| compound | space group | measured | method | remark | result |
|---|---|---|---|---|---|
| MnFePt2 | P4/mmm | - | DFT (r2SCAN) | metallic, and in good metals electrons carry most of the heat | bulk-to-shear modulus ratio 2.08; longitudinal speed of sound 4.70 km s⁻¹; S-wave velocity V_S 2.55 km s⁻¹; average elastic wave velocity v_m 2.84 km s⁻¹; characteristic Debye temperature Θ 349 K; minimum lattice contribution to the thermal conductivity 0.93 W/(m K) |
| Ca3PtIn3Si2 | P-62m | - | DFT (r2SCAN) | - | reflection dip wavelength λ_dip 660 nm; reflectivity at the dip wavelength 50 % |
| Na3LaS3 | R-3 | - | r2SCAN+rVV10 | - | effective mass of holes in the a–b plane 5.3 m₀; c-axis hole effective mass 0.84 m₀ |
| NiPd2B | Pmma | - | DFT (r2SCAN) | - | compression modulus 203 GPa |
| YRuAl | Pbcm | - | DFT (r2SCAN) | - | formation energy from the elements -0.58 eV/atom |
| ZnMn3O10 | P-1 | - | r2SCAN+U+rVV10 | - | average partial charge on zinc by Bader partitioning 1.36 e; average partial charge on manganese by Bader partitioning 2.00 e; average partial charge on oxygen by Bader partitioning -0.74 e |
| Mn4O(PO4)2 | P2_1/c | - | r2SCAN+U | - | conduction-band density-of-states effective mass 0.49 m₀; N_C (300 K) 8.6e+18 cm⁻³; energy difference from the first conduction band to the next with the same spin 0.93 eV; hole effective mass m_p* 5.4 m₀; hole DOS mass m_dh 6.3 m₀; effective density of states in the valence band at room temperature 4e+20 cm⁻³ |
| YRh3Ge2 | Imma | - | DFT (r2SCAN) | - | shear modulus 85.6 GPa; Young's modulus 220 GPa; Poisson's ratio 0.28; calculated density 9.00 g/cc; inverse volume compressibility 167 GPa; universal elastic anisotropy (A_U) 0.11 |
| epsilon-gallium(II) selenide | - | hole mass 1.1 m_e (epsilon (AB stacking), in the basal plane, 85 K, ARPES) | r2SCAN+rVV10 | - | conduction-band density-of-states effective mass 0.32 m₀; N_C (300 K) 4.6e+18 cm⁻³; energy separation to the next conduction band 0.04 eV; hole effective mass m_p* 0.37 m₀; hole DOS mass m_dh 0.72 m₀; effective density of states in the valence band at room temperature 1.5e+19 cm⁻³ |
| RhP3O9 | Cc | - | r2SCAN shifted to the HSE06 gap | - | n (λ = 589 nm, E at 51° to a) 1.74; b-axis refractive index at 589 nm 1.75; RI at 589 nm (15° from the c axis) 1.80 |
| TlCaYCl6 | P-31c | - | r2SCAN+rVV10 shifted to the HSE06 gap | - | refractive index n (λ → ∞) 1.75; clamped-ion dielectric permittivity ε(∞) 3.05; optical constant n at 589 nm 1.78; birefringence in the long-wavelength limit 0.011; birefringence at 589 nm 0.011; Abbe number 33 |
| TlSrPuCl6 | P-31c | - | r2SCAN+rVV10 | - | magnetic moment at the Pu site 4.71 μ_B |
| LaMgPd2Ga | I-4m2 | - | DFT (r2SCAN) | - | 5d orbital population per La atom (occupied states) 2.0; lanthanum 5d band centre (filled states only, Fermi level at zero) -2.38 eV; 4f orbital population per La atom (occupied states) 0.2; lanthanum 4f band centre (filled states only, Fermi level at zero) -2.00 eV; 4d orbital population per Pd atom (occupied states) 9.4; palladium 4d band centre (filled states only, Fermi level at zero) -3.45 eV |
| Si3Cl8 (perchlorotrisilane) | F-43c | - | r2SCAN+rVV10 | - | average Bader volume per Si atom 9.6 Å³; average Bader volume per Cl atom 33.9 Å³ |
| C7H7CuINO2 | P2_1/c | - | r2SCAN+rVV10 | - | formation energy from the elements -0.29 eV/atom |
| SrPb3Se4 | I4/mmm | - | r2SCAN+rVV10 | - | calculated band-gap energy 0.94 eV |